Simulation summary

* tetragonal BaYPb in No. 139: DFT (PBEsol) volume 36.4 Å³/atom
* trigonal Pb2As2S3Po2 in No. 164: r2SCAN+rVV10 volume 26.6 Å³/atom
* B1 yttrium nitride, +0.8% (110) biaxial strain: SOGGA volume 14.4 Å³/atom [experiment: unstrained YN (Fm-3m): volume 14.50 Å³/atom (diffraction)]
* monoclinic C10H2I2O2S2 in No. 14, at 1.5 gigapascals: CHGNet 0.3.0+D3(BJ) (machine-learned potential) (remark: doubtful: it relaxed to a cell whose proportions differ from the given one's by over 8%) volume 13.7 Å³/atom [experiment: C10H2I2O2S2 (P21/c) at ambient pressure: volume 16.37 Å³/atom (93 K, diffraction)]